formula & space group & system & functional & remark & result & lab value \\
\hline
SnSrK$_2$S$_4$ & I-42m & -4.5% biaxial strain in the (001) plane, other dimensions held & PBEsol & without LO-TO splitting & maximum zone-center phonon frequency (no LO-TO splitting) 330 cm^-1 & - \\
CsRb2MgCl5 & Immm & - & HSE06 & - & calculated energy band gap 6.02 eV & - \\
tellurium dioxide (TeO$_2$) & C2 & at 1.5 GPa & HSE06 & - & calculated lowest direct bandgap 4.283 eV & TeO2 (alpha-TeO2 (paratellurite), P41212) at ambient pressure: smallest direct gap 3.79 eV (powder, diffuse reflectance spectroscopy) \\
Cu$_2$Ba & P6/mmm & on the lattice of BaAu2 & r2SCAN & - & near-Fermi-level density of states (DOS, window half-width ≈ 0.2 eV) 0.374 states/eV per atom; avg. Fermi velocity v$_F$ 5.576 10⁵ m/s & - \\
WNbSSe$_3$ & P3m1 & at 8 GPa & rev-vdW-DF2 & - & near-Fermi-level density of states (DOS, window half-width ≈ 0.2 eV) 0.469 states/eV per atom & - \\
AlSc$_2$N$_3$ & I4/mmm & +1% biaxial strain in the (001) plane & TM & - & strain energy 2.452 meV/atom; avg. in-plane stress (+ = tension) 4.042 GPa & - \\
delafossite CuAlO2 & R-3m & +0.8% uniaxial strain along [11-20] & r2SCAN & - & static relative permittivity 9.1 & unstrained CuAlO2 (R-3m): static permittivity 9.3 (single crystal, in the basal plane, infrared reflectance and fringe fit) \\
In$_2$GaB$_2$N$_5$ & Cm & - & PBEsol & doubtful & harmonic average of the effective mass of holes over crystal directions 0.348 m₀ & - \\
CuCsSe & Cmcm & - & HSE06 & - & atomic volume 37.8 Å3/atom & - \\
CN$_6$O & Pnma & - & B3LYP & - & calculated lowest direct bandgap 5.324 eV & - \\
SnGe$_3$S$_4$ & Pm & -1.2% biaxial strain in the (001) plane & r2SCAN+rVV10 & - & lowest zone-centre optic mode frequency (negative when imaginary) 43.41 cm^-1 & - \\
Mg2Pt6B & Fm-3m & - & PET-MAD-S 1.6 (machine-learned potential) & - & lowest zone-centre optic mode frequency (negative when imaginary) 75.77 cm^-1 & - \\
CaLi$_2$OSe & P4/mmm & - & LDA (VWN) & - & harmonic average of the effective mass of holes over crystal directions 0.667 m₀ & - \\
Mo$_2$Si & I4/mcm & on the lattice of Ta2Si & r2SCAN & - & calculated energy band gap 0.00 eV & - \\
MoTa$_7$ & Cmmm & -2.4% biaxial strain in the (010) plane & PBEsol & - & near-Fermi-level density of states (DOS, window half-width ≈ 0.2 eV) 1.153 states/eV per atom; strain energy 19.49 meV/atom; avg. in-plane stress (+ = tension) -7.705 GPa & - \\
hexagonal Mn$_3$Ge & - & - & HSE06 & - & lowest zone-centre optic mode frequency (negative when imaginary) 92.30 cm^-1 & - \\
B2 MnNi & Pm-3m & - & LDA & without LO-TO splitting & maximum zone-center phonon frequency (no LO-TO splitting) 266 cm^-1 & - \\
bct indium & - & +1.6% uniaxial strain along [110] & r2SCAN+SOC & - & near-Fermi-level density of states (DOS, window half-width ≈ 0.2 eV) 0.400 states/eV per atom; avg. Fermi velocity v$_F$ 16.38 10⁵ m/s; directionally averaged bare plasma frequency 10.44 eV; ρ × λ (directional average) 7.696 10⁻¹⁶ Ω m² & unstrained In (I4/mmm): plasma energy 10.9 eV (unrestricted Drude plus two-Lorentz fit) \\
Cd$_2$SPo & I-42d & - & rSCAN & - & E$_f$ -0.54 eV/atom & - \\
BaSr$_4$Te$_5$ & I4/mmm & - & PBEsol & - & harmonic average of the effective mass of holes over crystal directions 0.335 m₀; G$_{VRH}$ 20.72 GPa; Young's modulus (Voigt–Reuss–Hill average) 51.86 GPa; elastic tensor component C$_{11}$ 60.91 GPa; elastic tensor component C$_{12}$ 33.33 GPa & - \\
MgSr$_2$BaO & P4/mmm & - & WC & without LO-TO splitting & maximum zone-center phonon frequency (no LO-TO splitting) 228 cm^-1 & - \\
RhBa$_4$AsBrCl & P2/m & - & r2SCAN & - & lowest zone-centre optic mode frequency (negative when imaginary) 26.50 cm^-1 & - \\
Pt$_2$SnS$_2$Se$_4$ & C2 & - & B1WC & - & calculated energy band gap 1.50 eV & - \\
GaInCu$_2$Te$_4$ & I-42m & +0.5% biaxial strain in the (001) plane & PBEsol & - & atomic volume 28.2 Å3/atom & - \\